First-principles data

compound  space group  case  theory  remark  volume [Å³ per atom]  lab value
tetragonal Al₄Ni₁₅  No. 123  -  PBEsol  -  11.1  -
cubic Ba₂O₆SnTi  No. 225  -  PET-OMAD-S (machine-learned potential)  -  13.3  -
tetragonal CuO₆Pb₂Te  No. 87  +2% biaxial strain in the (001) plane  SevenNet-l3i5 (machine-learned potential)  -  13.4  -
CdHgZnTe3  P3m1  +1.6% uniaxial strain along [11-20]  Stillinger-Weber (force field)  -  32.0  -
monoclinic S₄SnV  No. 10  -  PBE+D3(BJ)  -  19.5  -
2H-copper aluminum oxide  -  -  PBEsol  -  9.9  volume 9.99 Å³/atom (diffraction)
h-BN  P63/mmc  -3% biaxial strain in the (0001) plane  rev-vdW-DF2  -  8.4  unstrained BN (P63/mmc): volume 9.04 Å³/atom (diffraction)
monoclinic C₃Si₅  No. 6  -1% uniaxial strain along [100]  rev-vdW-DF2  -  12.8  -
orthorhombic EuPdSb  No. 62  -  PBE+U  -  24.7  -
hexagonal N₅Nb₃Ti₂  No. 187  +0.8% biaxial strain in the (0001) plane  MACE-MPA-0 (machine-learned potential)  -  10.6  -
Mn2NiS2Se  P3m1  +1% biaxial strain in the (11-20) plane  PBEsol  doubtful  15.2  -
Zn4Se3Te  Pmm2  -  PBEsol  -  23.7  -